Computed values

## Ag3Sn [Pm-3m, No. 221]
PET-OMAD-S (machine-learned potential) results
longitudinal speed of sound in a polycrystal: 3.719 km/s
transverse speed of sound in a polycrystal: 1.508 km/s
elastic Debye temperature: 193.4 K

## HgGeMgO3 [Pmm2, No. 25], under 12 GPa pressure
MACE-MPA-0 (machine-learned potential) results
volume: 12 Å³ per atom

## ordered MoS0.25Se1.75 [Pm, No. 6], ε_[100] = +1.2%, uniaxial
PET-MAD-S 1.6+D3(BJ) (machine-learned potential) results
energy relative to the unstrained cell: 1.468 meV/atom
uniaxial stress, positive in tension: 1.908 GPa

## Sn4Se3STe4, 2D form
HSE03 results
remark: doubtful: the step to a band edge, which was taken from another method's bands, may not hold here
calculated band gap: 0.0 eV

## HfZr2TiO8 [P2/m, No. 10]
DFT (PBEsol) results
energy of formation: -3.4 eV per atom

## HfZrTi4N6 [C2/m, No. 12]
DFT (r2SCAN) results
energy of formation: -1.9 eV per atom

## zinc-blende ZnS [F-43m], -2% uniaxial strain along [111]
PW91 results
energy relative to the unstrained cell: 2.696 meV/atom
uniaxial stress, positive in tension: -2.228 GPa

## Ti4S2Se3Te3 [P3m1, No. 156]
optB88-vdW results
density of states within about 0.4 eV of the Fermi level: 0.658 states/eV per atom

## InGa3Se2S2 [P3m1, No. 156], +3% strain along the [1-100] axis, no transverse cell relaxation
MACE-MPA-0+D3(BJ) (machine-learned potential) results
lowest optical phonon at the zone centre (negative if imaginary): 23.85 cm⁻¹

## PbFCl-type ZrOS, under biaxial strain of -0.75% in the (001) plane
GW (G0W0@PBE) results
calculated smallest direct gap: 1.575 eV

## B6N5As [P-62m]
HSE06@PBE results
calculated smallest direct gap: 1.511 eV

## CdMg4S4Te [R3m, No. 160]
DFT (PBE) results
volume: 26 Å³ per atom

## ordered CuGa1.5Al1.5 [P-4m2, No. 115]
PET-MAD-S 1.6 (machine-learned potential) results
energy of formation: 0.0 eV per atom

## ZrSiN2O [Cc]
SevenNet-l3i5 (machine-learned potential) results
shear modulus (Hill average): 44.41 GPa
Young's modulus (Hill average): 120.4 GPa
Poisson's ratio (Hill average): 0.356
longitudinal speed of sound in a polycrystal: 7.593 km/s
transverse speed of sound in a polycrystal: 3.591 km/s
elastic Debye temperature: 479.9 K

## C15 ZrMo2 [Fd-3m, No. 227], ε_[110] = -0.8%, uniaxial
DFT (LDA) results
density of states within about 0.2 eV of the Fermi level: 0.560 states/eV per atom

## Ni [Fm-3m, No. 225]
DFT (PBEsol) results
bulk modulus: 228 GPa
expt.: bulk modulus = 177.3 GPa (fcc)

## NbTi3C2Si2 [Pmm2, No. 25]
optB88-vdW results
volume: 14 Å³ per atom

## cubic SrTiO3, under biaxial strain of +1% in the (001) plane
DFT (PBE) results
energy relative to the unstrained cell: 2.382 meV/atom
mean in-plane stress, positive in tension: 3.313 GPa

## Hf3V2Se8Te2 [P3m1, No. 156], +1.5% strain along the [1-100] axis, no transverse cell relaxation
DFT (LDA) results
net moment: 0.2 μB per atom

## NbW2MoSi8 [Cmmm], +3% biaxial strain in the (100) plane, other dimensions held
DFT (r2SCAN) results
remark: doubtful: the average over energy may be far from the value at the Fermi level itself, and can even change the other way
density of states within about 0.4 eV of the Fermi level: 0.237 states/eV per atom

## CdF2, 2D form, +2% equibiaxial in-plane strain
hybrid DFT (HSE06) results
ionization potential: 10.1 eV

## CsH2AsO4 [P21/m, No. 11]
DFT (PBE) results
volume: 17 Å³ per atom
expt.: CsH2AsO4 (Fdd2): volume = 15.72 Å³/atom (diffraction)

## LiCaHGeO4 [P21, No. 4]
MACE-MPA-0+D3(BJ) (machine-learned potential) results
lowest optical phonon at the zone centre (negative if imaginary): 116.6 cm⁻¹

## Co2NiCu [Imm2, No. 44], +1.2% [100]/[010] shear strain
DFT (PBEsol) results
net moment: 1.0 μB per atom